Computed values

vdW-DF-cx run on RbSnF3 [R-3] finished: formation energy = -2.6 eV per atom
hybrid DFT (HSE06) run on Ga2AlN3 [Imm2] finished: calculated band gap = 3.8 eV [lab value: Ga2AlN3 (alloy, P63mc): band gap = 4.09 eV (film, photoluminescence peak)]
r²SCAN, against HSE06's band edges run on ZrSi2O6 [C2/c], fluorine at an interstitial site finished: defect's donor level, below the conduction-band bottom = 5.50 eV, defect's deepest level, from the nearer band edge = 1.85 eV, defect's acceptor level, above the valence-band top = 1.85 eV
DFT (r2SCAN) run on As2TeSe2 [C2/m] finished: bulk modulus = 18 GPa
DFT (r2SCAN) run on Y3Ir2In3 [P-62m] finished: elongation of the equilibrium shape = 1, flatness of the equilibrium shape = 1.03, share of the equilibrium shape on its main form of face = 44 %, mean surface energy of the equilibrium shape = 1.123 J/m², formation energy of a 5 nm particle = -0.539 eV per atom, sphericity of the equilibrium shape = 0.96
r²SCAN+D4 run on Bi3O2Se3 [I4/mmm] finished: density = 8.21 g/cm³, energy above competing phases = 36 meV/atom
r²SCAN+rVV10 run on ordered In0.875Al0.125Sb [F-43m] finished: elongation of the equilibrium shape = 1, flatness of the equilibrium shape = 1, share of the equilibrium shape on its main form of face = 84 %, mean surface energy of the equilibrium shape = 0.587 J/m², formation energy of a 5 nm particle = -0.041 eV per atom, sphericity of the equilibrium shape = 0.94
r²SCAN+rVV10 run on Ra4CoO6(11-20) slab [R-3c], ISPIN = 1 finished: surface energy = 0.8 J/m²
r²SCAN, against HSE06's band edges run on Al2HfO5 [Cmcm], interstitial Fe finished: defect's donor level, below the conduction-band bottom = 1.82 eV, defect's acceptor level, above the valence-band top = 5.00 eV, defect's deepest level, from the nearer band edge = 2.71 eV
DFT (r2SCAN) run on Al2Hf5N3 [R-3m] finished: bulk modulus = 181 GPa
DFT (r2SCAN) run on Y12Ni6Tl(310) slab [Im-3] finished: surface energy = 1.2 J/m²
DFT (r2SCAN) run on Y4O4S3 [Amm2], (101) surface (remark: may be polar) finished: surface energy = 1.0 J/m²
r²SCAN+rVV10 run on TaOsB(311) slab [Pmma] finished: surface energy = 3.1 J/m²
DFT (r2SCAN) run on K2HgGeTe4 [I-42m] finished: electronic permittivity by r2SCAN = 7.74
r²SCAN+rVV10 run on YSc2N3 [P-3m1], (10-12) surface finished: surface energy = 1.4 J/m²
DFT (r2SCAN) run on Er3InSe2 [Immm] (remark: 4f levels left out) finished: calculated band gap = 0.0 eV